According to DFT-PBEsol, Ga₆PN₅ (P31m, no. 157) (biaxial ε∥ = +1.5%, (0001) plane) has an energy relative to the unstrained cell of 6.152 meV/atom and a mean in-plane stress, positive in tension of 5.078 GPa.
At the DFT-PBEsol level, MnFeGe (P6₃/mmc, no. 194) shows a density of states within about 0.2 eV of the Fermi level of 0.746 states/eV per atom, a spin polarisation near the Fermi level of 0.34 % and a largest spin moment on one atom of 2.203 μB.
According to DFT (LDA), GaVS2Se2 (Pm) (+1.2% shear strain between [001] and [010]) has a density of states within about 0.2 eV of the Fermi level of 0.513 states/eV per atom.
According to DFT-r2SCAN, Pt₆PbSi₂ (P6̄, no. 174) (using the Pt₆GeSi₂ cell parameters) has a mean distance to the nearest neighbour of 2.472 Å and a mean distance from the Pb site to its 3 nearest neighbours of 2.596 Å.
At the DFT-PBE level, GeSiO₄ (C222₁, no. 20) (under uniaxial strain of -1% in the [001] direction) shows a computed band gap of 4.17 eV.
According to PBE+D3(BJ), 1T-TaSe₂ has a density of states within about 0.2 eV of the Fermi level of 0.484 states/eV per atom and a mean Fermi velocity of 5.712 10⁵ m/s.
At the DFT-PBE level, NiAs-type MoN (under uniaxial strain of -2% in the [11̄00] direction) shows a mean transverse strain of 0.488 %.
At the DFT-r2SCAN level, Zr3V2N5 (Immm) shows an energy of formation of -1.67 eV/atom.
According to DFT-PBE, ZrRu₃C (Pm3̄m, no. 221) (4 GPa) has a density of states within about 0.2 eV of the Fermi level of 0.287 states/eV per atom.
At the DFT-r2SCAN level, TaSbO₅ (Pm, no. 6) (remark: doubtful: it includes the strain energy of another functional's geometry) shows an energy of formation of -2.25 eV/atom.
According to DFT-PBE, SnGeSeTe (R3m) (-1% biaxial strain in the (11-20) plane) (remark: doubtful: the gap is so narrow that the bands may be inverted) has a mean electron mass of 0.35 m_e.
At the DFT-PBE level, KBiHf2O6 (Pmm2) shows a density of 8.098 g/cm³, a mean distance to the nearest neighbour of 2.155 Å, a lattice constant a of 4.119 Å, a lattice constant b of 8.343 Å, a lattice constant c of 4.183 Å and a mean distance from the Bi site to its 4 nearest neighbours of 2.337 Å.
At the MACE-MPA-0 (machine-learned potential) level, BeHg2S2Se (P3m1) shows an energy of formation of -0.31 eV/atom.
According to DFT-PBEsol, CsCl-type MgRh has a volume of 14.7 Å³/atom. As measured, it has a volume of 14.88 Å³/atom (diffraction).
According to DFT-PBE, Ba₃Al₃SiGe₂ (R32, no. 155) (biaxial ε∥ = +3%, (0001) plane) (remark: doubtful) has an energy relative to the unstrained cell of 16.78 meV/atom.
According to DFT-PBEsol, TiOF₂ (P4/mmm, no. 123) (4.5 GPa) (remark: doubtful) has a mean electron mass of 1.22 m_e.